Within r²SCAN, ZrNiP2 (P4/nmm, no. 129) is found to have a net magnetic moment μ of 0.0 Bohr magnetons per atom.
ZrSb (Cmcm, no. 63) was studied in r²SCAN, where its mean atomic volume equals 24 Å³ per atom.
Within r2SCAN+rVV10, CaCd2Te3 (Cc, no. 9) is found to have a bulk modulus of 36 GPa.
Within r2SCAN+U, MnW12Mo11O48 (Cmmm, no. 65) is found to have a bulk modulus of 229 GPa.
The (211) surface of Ta4CoBe (I422) was studied in the study of adsorption in HSE06 (starting from r2SCAN's structures) (remark: on one of two sides that nearly tie), where its E_ads(O) from HSE06 equals -2.606 eV.
AsS2 (C2, no. 5) was studied in r2SCAN+rVV10, where its calculated electronic band gap equals 1.9 eV.
Ga3AlN4 (Pm, no. 6) was studied in HSE06+D3, where its calculated smallest direct band-gap energy Eg,dir equals 3.91 eV, its calculated band gap in the presence of spin-orbit coupling equals 3.91 eV, its calculated density equals 5.58 g/cm³ and its energy relative to competing phases equals 4 meV/atom. As measured, Ga3AlN4 (alloy, P63mc) has a band gap of 3.95 eV (film, 106 nm, 300 K, spectroscopic ellipsometry).
In2AlN3 (I-4m2, no. 119) was studied in r2SCAN+rVV10, where its modulus of rigidity equals 71 GPa and its Young modulus equals 187 GPa.
Within r²SCAN, NaAg8Al4 (111) (I4/mmm, no. 139) is found to have a specific surface energy of 1.0 J/m².
zinc-blende ZnS (F-43m) was studied in r2SCAN+rVV10, where its formation enthalpy equals -1.0 eV per atom. Measurements on it find a formation enthalpy of -206 kJ/mol (298 K, thermochemical tables).
Within r²SCAN, Mn5Rh6Ga (Cmmm, no. 65) is found to have a formation enthalpy of -0.5 eV per atom.
Sc2Zr3Ge4 (30-2) (P21/c, no. 14) was studied in r²SCAN, where its specific surface energy equals 1.6 J/m².
The (112) surface of ThRuSi3 (I4mm) (sites: 2) was studied in RPA, on RPBE's structures, where its adsorption energy of CO in the random phase approximation equals -1.77 eV.
Within r2SCAN+U, CrW7(P2O7)8 (P-1) is found to have a formation enthalpy of -2.3 eV per atom.
Within r2SCAN+rVV10, La3Pd4Ga7 (C2/m) is found to have a net magnetic moment μ of 0.0 Bohr magnetons per atom.
Within r2SCAN+rVV10, BaTaSe3 (P63/mmc, no. 194) is found to have a calculated density of 7.06 g/cm³, an energy relative to competing phases of -8 meV/atom, a cohesive energy of 5.27 eV per atom and a density of states at the Fermi level of 0.25 per eV per atom.
Within r²SCAN, Ni5RhIn3Sn3 (Pmm2) is found to have a net magnetic moment μ of 0.0 Bohr magnetons per atom.
Within r2SCAN+rVV10, the (130) surface of Y6GaS4 (Cmcm) is found to have a work function Φ of 2.9 eV.
Ti8C7N (Fm-3m, no. 225) was studied in r²SCAN, where its formation enthalpy equals -1.1 eV per atom.
SmHf2Rh3 (P4/mmm, no. 123) was studied in r²SCAN (remark: 4f moments left out), where its net magnetic moment μ equals 0.0 Bohr magnetons per atom.
Al2SbAs (I-42d, no. 122) was studied in HSE06, where its HSE06 hole complexity factor equals 1.1, its minimum effective mass of holes over all directions at the HSE06 level equals 0.45 m₀, its largest eigenvalue of the HSE06 hole effective mass tensor equals 0.54 m₀, its smallest HSE06 direct gap between the top two valence bands near the band edge equals 0.00 eV, its assured valence-band Fermi surface complexity factor Nv*K* from HSE06 equals 1.1 and its assured m*_DOS,h (HSE06) equals 0.53 m₀.
corundum-type Mg4Ta2O9 (P-3c1, no. 165) was studied in HSE06, where its net magnetic moment μ equals 0.0 Bohr magnetons per atom.
Within r2SCAN+rVV10, Sr3Hf2O7 (Pbcn, no. 60) is found to have a calculated electronic band gap of 4.8 eV.
Interstitial F in Al4SnO7 (Pmn21) was studied in r2SCAN, against HSE06's band edges, where its donor ionization energy equals 3.19 eV, its acceptor charge transition level referenced to the VBM equals 1.48 eV and its depth of the defect's deepest level from the nearer band edge equals 1.48 eV.
Rb2Pt2Ge (I4/mmm, no. 139) was studied in optB86b-vdW, where its formation enthalpy equals -0.2 eV per atom.
Within HSE06, β-tellurium trioxide is found to have a calculated electronic band gap of 3.0 eV. In the lab, TeO3 (R-3c) shows an optical gap of 3.1 eV (at an unstated temperature, by diffuse reflectance).
manganese aluminum oxide spinel (Fd-3m, no. 227) was studied in r2SCAN+U, at 300 K with vibrations, where its r2SCAN+U volume at 300 K including vibrational effects equals 9.99 Å³ per atom.
hexagonal magnesium boron nitride was studied in r²SCAN (remark: or more), where its maximum eigenvalue of the hole effective-mass tensor equals 50 m₀.
Within r²SCAN, Hf2Ti3Ge4 (100) (P21/c, no. 14) (remark: on (100), with the saddle 1.00 eV below the gas) is found to have a r²SCAN barrier height Eb for dissociative chemisorption of gaseous H2O of 0.00 eV.
Hf2TcOs (Fm-3m) was studied in r²SCAN, where its modulus of rigidity equals 106 GPa and its Young modulus equals 273 GPa.
Within r²SCAN, 6-manganese tetraphosphide (001) (NM calculation) is found to have a specific surface energy of 1.0 J/m².
Sc3Ir2Cu (P-3m1) was studied in r²SCAN, where its bulk modulus equals 148 GPa.